When Ga2Te5 (I4/m) is calculated with HSE06, the calculated widest gap near the Fermi level is 1.641 eV and the calculated gap between filled and empty levels is 1.641 eV. In experiments on Ga2Te5 (I4/m), the smallest direct gap is 1.36 eV (film, optical absorption corrected for scattering).
We ran MACE-MPA-0 (machine-learned potential) on a neutral Mo-site vacancy (site 1 of 2) in hexagonal NbMo₃Se₈ (P6̄m2) (36-atom supercell, referenced to the pure elements) (remark: doubtful: it includes the strain energy of another functional's geometry) and found that its formation energy is 3.82 eV.
When a neutral interstitial Cu atom in trigonal Pt₅SSe₄Te₅ (P3m1) (45-atom host supercell) is calculated with rVV10, the density of states within about 0.4 eV of the Fermi level is 0.418 states/eV per atom.
When tetragonal NbW₃Si₈ (P4/mmm) is calculated with SCAN, the density of states within about 0.4 eV of the Fermi level is 0.188 states/eV per atom.
We ran PET-OMat-S (machine-learned potential) on La3YBi2Sb2 (Cmmm) and found that its shear modulus (Hill average) is 24.67 GPa, its Young's modulus (Hill average) is 63.53 GPa, its highest zone-centre vibration of the computed cell is 143.9 cm⁻¹, its energy of mixing from La3YSb4 and La3YBi4 in the Cmmm structure is 6.421 meV/atom, its Poisson's ratio (Hill average) is 0.288 and its longitudinal speed of sound in a polycrystal is 3.445 km/s.
We ran r2SCAN+D3(BJ)-ATM on cubic Nb₄InTe₄Se₄(001) surface (F4̄3m) (t_film = 5.5 Å) and found that its density of states within about 0.2 eV of the Fermi level is 0.826 states/eV per atom.
We ran rev-vdW-DF2 on Ba4Bi7Sb (P2/m) (remark: doubtful: it includes the strain energy of another functional's geometry) and found that its formation energy is -0.62 eV per atom.
We ran r2SCAN on FrNaH2 (P4/nmm) and found that its lattice constant a is 4.554 Å and its lattice constant c is 9.045 Å.